GGA-PBE gives TaMoGeSi3 (Amm2) (-1.5% biaxial strain in the (001) plane) a near-Fermi-level density of states (DOS, window half-width ≈ 0.2 eV) of 0.265 states/eV per atom. Experiment gives Ag (P63/mmc) a volume of 17.81 Å³/atom (diffraction). SCAN gives hcp Ag (P6₃/mmc, hexagonal) (initial structure: hcp) a V/N of 17 Å^3/atom. GGA-PBEsol predicts that In₂AuGaP₄ (indium gold gallium phosphide) (Pmm2, orthorhombic) (+2.4% (100) biaxial strain, out-of-plane dimension fixed) has a calculated E_gap of 0.0 eV. Experiment gives unstrained SiC (4H, P63mc) an electron mass of 0.36 m_e (conductivity). GGA-PBE predicts that 4H-SiC (+1.5% biaxial strain parallel to (0001)) has an electron effective mass of 0.35 m₀. PBE+U predicts that Cs2V2O3F2 (C2/m) has a maximum local spin moment of 1.840 μB. LDA predicts that Fe₂IrNi₃B₆ (iron iridium nickel boride) (Amm2, orthorhombic) has a magnetic moment per atom of 0.2 μB/atom. GGA-PBE gives AgAuB4C4 (P2/m) a theoretical density of 5.574 g cm⁻³, a mean distance to the closest neighbouring atom of 1.690 angstrom, a unit-cell parameter a of 4.654 angstrom, a length of lattice vector b of 2.740 angstrom, a unit-cell parameter c of 9.255 angstrom and a ∠(a, c) of the conventional cell of 90.16 deg. GGA-PBE predicts that Co₃Cu₃Al₂ intermetallic (R3̄m, rhombohedral) has a near-Fermi-level density of states (DOS, window half-width ≈ 0.2 eV) of 0.779 states/eV per atom, a spin polarisation of the electronic states near the Fermi level of -41.56 % and a maximum local spin moment of 1.243 μB. MACE-MPA-0 (machine-learned potential) gives GaAl3O6 (R3) a frequency of the lowest Γ-point optical mode (negative values denote imaginary frequencies) of 209.3 1/cm. PBE+D3(BJ) predicts that SrC₂N₂Se₂ (C2/c, monoclinic) (ε_[001] = -3.6%, uniaxial) (remark: doubtful) has a directionally averaged hole effective mass (harmonic mean) of 2.132 m₀. revPBE predicts that CaCo₂Ge₂ (calcium cobalt germanide) (I4/mmm, tetragonal) (same cell size and shape as CaPd₂Ge₂) has a near-Fermi-level density of states (DOS, window half-width ≈ 0.2 eV) of 0.643 states/eV per atom, a spin polarisation of the electronic states near the Fermi level of 7.84 % and a maximum local spin moment of 0.576 μB. PBE+U predicts that LiAg₂VO₄ (lithium silver vanadium oxide) (Pmn2₁, orthorhombic) has a formation energy of -1.6 eV/atom.